DFT (PBE) gives eta-carbide Al2CNiTi3 a lattice parameter a of 11.46 Å. PET-OMat-S (machine-learned potential) predicts that Co3Cs2N2S (P6/mmm) has a C11 of 76.10 GPa, a C12 of 77.21 GPa, a C13 of 3.90 GPa, a C33 of 21.09 GPa and a C44 of -1.03 GPa. DFT-LDA gives MnFe (P4/mmm) (-3% biaxial strain in the (100) plane) (remark: doubtful) a theoretical electronic band gap of 0.00 eV. GW (G0W0@PBE) gives O6SnSr2Zr (P4/mmm) (at a pressure of 9 GPa) a theoretical electronic band gap of 4.68 eV. DFT (PBE) predicts that LiMnOS (R3m) (at a pressure of 8 GPa) has a magnetization M of 0.60 μ_B/atom. Experimentally, CaF2 (Fm-3m) has a band gap of 12.0 eV (298 K). PBE+D3(BJ) predicts that CaF2 (P4/mmm) has a theoretical electronic band gap of 5.14 eV. In experiments on Cd0.5Zn0.5S0.5Se0.5 (wurtzite, P63mc), the band gap is 2.43 eV (film, 300 K, optical transmission). DFT (PBE) gives ordered Cd0.5Zn0.5S0.5Se0.5 (Cm) (biaxial ε∥ = +1.5%, (010) plane) a theoretical electronic band gap of 0.83 eV. DFT (PBEsol) gives Ba2Br3Hf2P3 (P-6m2) a formation energy from the elements of -1.26 eV atom⁻¹.